Simulation summary

With DFT-PBEsol, we obtain for MgZn3O4 (space group P-43m, No. 215) (-3% uniaxial strain along [001]) an atomic volume of 11.7 Å3/atom.

With DFT-PBEsol, we obtain for ZrNbAs (space group I4/mmm, No. 139) a DOS within ~0.2 eV of E_F of 0.539 states/eV per atom, a G_Hill of 59.73 GPa, an aggregate Young's modulus Y (VRH) of 159.7 GPa, a single-crystal elastic constant C11 of 197.1 GPa, a single-crystal elastic constant C12 of 169.4 GPa and a single-crystal elastic constant C13 of 105.8 GPa.

With DFT-PBEsol, we obtain for Mo5WCo2 (space group P-4m2) an atomic volume of 14.2 Å3/atom.

With DFT-r2SCAN, we obtain for CuAu-ordered CuInS2 (space group P-4m2) (-1.5% biaxial strain in the (110) plane) an atomic volume of 21.0 Å3/atom. In experiments on unstrained CuInS2 (I-42d), the volume is 21.22 Å³/atom (diffraction).

Calculations on Ba4PtP (space group P2/m, No. 10) (-0.5% biaxial strain in the (010) plane) with DFT-HSE06 yield an atomic volume of 48.5 Å3/atom.

With DFT-r2SCAN, we obtain for AuPN2 (space group I-42d, No. 122) a crystal density of 9.524 g/cc, an average nearest-neighbor distance of 1.833 Å, a unit cell dimension a of 4.844 Å, a c lattice constant of 7.609 Å and an average of the 4 shortest interatomic distances from the Au site of 2.411 Å.

With DFT-PBEsol, we obtain for Rb2CaThO4 (space group P2/m, No. 10) (+1.2% biaxial strain in the (010) plane) an energy difference ΔE with respect to the unstrained lattice of 2.219 meV/atom and an average in-plane stress (σ_xx + σ_yy)/2 (tensile > 0) of 1.611 GPa.

Calculations on Cs2SrMnBr6 (space group P-3m1, No. 164) with r2SCANh yield a largest local spin magnetic moment μ_spin of 4.561 μ_B.

With DFT-r2SCAN, we obtain for zinc-blende CdTe (space group F-43m) a lattice thermal conductivity at 300 K, averaged over x, y and z of 6.376 W m⁻¹ K⁻¹ and an isotopically pure lattice thermal conductivity κ_pure at 300 K, averaged over x, y and z of 6.512 W m⁻¹ K⁻¹. As measured, CdTe (F-43m) has a thermal conductivity of 0.06 W/(cm K), or 6 W/(m K) (300 K).

Calculations on dimanganese boride (Mn2B) (space group I4/mcm, No. 140) (+2% biaxial strain in the (100) plane) with DFT-r2SCAN yield an atomic volume of 8.8 Å3/atom. In experiments on unstrained Mn2B (I4/mcm), the volume is 9.29 Å³/atom (diffraction).

Calculations on RuRh (space group P-6m2, No. 187) with LAK yield a DOS within ~0.2 eV of E_F of 1.178 states/eV per atom and a mean carrier speed at the Fermi energy of 4.407 10⁵ m/s.

With r2SCAN+SOC, we obtain for Pb5SSe3Te (space group R3m, No. 160) (remark: doubtful: the gap is so narrow that the bands may be crossed or inverted) a calculated bandgap of 0.13 eV.

Calculations on Ba2BiSbO6 (space group C2/m) with DFT-r2SCAN yield a heat of formation of -2.24 eV/atom.

Calculations on TaNS (space group C2/m) with DFT-r2SCAN yield a heat of formation of -0.99 eV/atom.

Calculations on zirconium germanate (ZrGeO4) (space group I41/amd, No. 141) (-0.5% biaxial strain in the (001) plane) with DFT-r2SCAN yield a calculated E_g (direct) of 5.131 eV.

Calculations on Na2MnSnCl6 (space group R3, No. 146) (on the lattice of Na2MnSnBr6) with DFT-PBEsol yield a net magnetization of 0.50 Bohr magnetons per atom.

With GFN1-xTB (tight binding), we obtain for GeSi7 (space group R3, No. 146) a DOS within ~0.2 eV of E_F of 0.118 states/eV per atom.

Calculations on beta1-Cu3Al (space group Fm-3m) with DFT-HSE06 yield an atomic volume of 12.5 Å3/atom.

With GFN1-xTB (tight binding), we obtain for cubic gallium nitride (+1.5% uniaxial strain along [111]) an atomic volume of 13.0 Å3/atom. When unstrained GaN (P63mc) is measured, the volume is 11.52 Å³/atom (diffraction).

With MACE-MPA-0 (machine-learned potential), we obtain for CaScSe2 (space group P4/mmm, No. 123) a heat of formation of -1.74 eV/atom.

With DFT-r2SCAN, we obtain for AlB2-type NbB2 (space group P6/mmm) (+1.2% shear strain between [11-20] and [0001]) (remark: without LO-TO splitting) a highest phonon wavenumber at q = 0 (without LO–TO splitting) of 796 cm^-1.

With PET-MAD-S 1.6 (machine-learned potential), we obtain for CsK2RbAu2P2 (space group Pm, No. 6) (+2% biaxial strain in the (001) plane) an atomic volume of 31.1 Å3/atom.

With DFT (LDA), we obtain for YCr2GeSi (space group I4mm, No. 107) (remark: not the ground state) a net magnetization of 0.20 Bohr magnetons per atom.

Calculations on LaSc3N4 (space group P-43m, No. 215) with DFT-r2SCAN (remark: without LO-TO splitting) yield a highest phonon wavenumber at q = 0 (without LO–TO splitting) of 590 cm^-1.